DFT results

We ran r2SCAN meta-GGA on Na5LiAl2F12 (R3) and found that its static dielectric constant is 8.5.
We ran DFT-LDA on BaLaScZrO6 (P21/m) and found that its static dielectric constant is 33.5.
When Al2MgSiP4 (Cm, monoclinic) is calculated with r2SCAN meta-GGA, the static dielectric constant is 9.8.
When AlMn2Na5F12 (P-1, triclinic) is calculated with r2SCAN+U, with HSE06's ε∞, the static dielectric constant is 9.8.
When Sc2Sr3Si3O12 (Ia-3d, cubic) is calculated with r2SCAN0, the static dielectric constant is 9.6.
When Ti5Sr2O12 (Amm2, orthorhombic) is calculated with r2SCAN meta-GGA, the static dielectric constant is 62.3.
We ran HSE06 hybrid DFT on Ti2TeO6 (Pbcn, orthorhombic) and found that its static dielectric constant is 47.4.
When SrB2O4 (strontium metaborate) (Pccn, orthorhombic) is calculated with r2SCAN meta-GGA, the static dielectric constant is 6.5.
In the lab, BiTaO4 (phase not stated) shows a static permittivity of 43.5 (ceramic, at microwave frequency). When α-bismuth orthotantalate is calculated with r2SCANh, the static dielectric constant is 53.6.
When PaSr2P3 (Immm, orthorhombic) is calculated with r2SCAN+rVV10, the static dielectric constant is 45.5.
Experiment gives Sr2TiO4 (I4/mmm) a static permittivity of 39.41 (tetragonal Ruddlesden-Popper n=1, ceramic, Hakki-Coleman dielectric resonator). We ran HSE06 hybrid DFT on layered perovskite distrontium titanate and found that its static dielectric constant is 64.6.
When VO2F (vanadium dioxide fluoride) (Cc, monoclinic) is calculated with r2SCAN+U, the static dielectric constant is 31.3.